Si5GeSn4 (I-4m2), at 2 GPa
functional: PBEsol
cell volume per atom: 25.0 Å³/atom

rock-salt tin selenide (Fm-3m, cubic)
functional: HSE06
cell volume per atom: 27.1 Å³/atom
observed: volume 27.27 Å³/atom (diffraction)

HfZr3Ag2 (P4mm, tetragonal)
functional: HSE06
cell volume per atom: 21.3 Å³/atom

Ra2SeF2 (I4/mmm, tetragonal)
functional: r2SCAN
cell volume per atom: 26.6 Å³/atom

Cs2AgAuTiS4 (C222, orthorhombic), at p = 1 GPa
functional: HSE06
cell volume per atom: 27.3 Å³/atom

Sc2S (P4/nmm)
functional: PET-OMat-S (machine-learned potential)
cell volume per atom: 20.9 Å³/atom

platinum monoboride (P6_3/mmc, hexagonal)
functional: HSEsol
cell volume per atom: 10.7 Å³/atom
observed: volume 9.91 Å³/atom (diffraction)

ZrTeHBr (R3m, rhombohedral)
functional: vdW-DF3-opt1
cell volume per atom: 20.7 Å³/atom

Nb2PdSi2 (Immm, orthorhombic), -0.75% strain applied along the [100] axis
functional: r2SCAN+rVV10
cell volume per atom: 15.1 Å³/atom

disilicon dinitride oxide (Cmc2_1, orthorhombic), +4.5% isotropic strain within the (001) plane
functional: mBEEF
cell volume per atom: 12.7 Å³/atom
observed: unstrained Si2N2O (Cmc21): volume 11.70 Å³/atom (diffraction)

MgHgBeS3 (Imm2, orthorhombic)
functional: PET-OMAD-S (machine-learned potential)
cell volume per atom: 20.2 Å³/atom

InBNP (P3m1, trigonal), at p = 7.5 GPa
functional: PBEsol
cell volume per atom: 13.0 Å³/atom

InGaPSb (Cm)
functional: LDA
cell volume per atom: 26.4 Å³/atom

strontium lutetium oxide (Fd-3m, cubic)
functional: PET-OMat-S+D3(BJ) (machine-learned potential)
cell volume per atom: 15.6 Å³/atom

CsMg4As3 (P4/mmm)
functional: vdW-DF3-opt1
cell volume per atom: 26.2 Å³/atom

YbNi4Cd (F-43m, cubic), -3% isotropic strain within the (111) plane
functional: PBEsol
cell volume per atom: 13.1 Å³/atom

CaLa2InS (P4/mmm, tetragonal)
functional: PBEsol
cell volume per atom: 31.2 Å³/atom

Sr4ZnCdBi4 (Cm, monoclinic), +2.4% isotropic strain within the (001) plane
functional: PBE0
cell volume per atom: 35.4 Å³/atom

spinel nickel germanate, at p = 8 GPa
functional: HSE12s
cell volume per atom: 9.5 Å³/atom

Mg3Cd3Zn4Sn2 (I4/mmm, tetragonal)
functional: PBEsol
cell volume per atom: 19.5 Å³/atom

BeCu2SiS4 (I-42m, tetragonal)
functional: LDA
cell volume per atom: 15.9 Å³/atom

In4Al4NAs7 (R3m, rhombohedral)
functional: PBEsol
cell volume per atom: 23.7 Å³/atom

Li3Au3HF5 (Cm)
functional: HSE06
cell volume per atom: 12.4 Å³/atom

Cs4AuBr3 (Cmmm, orthorhombic)
functional: r2SCAN
cell volume per atom: 48.8 Å³/atom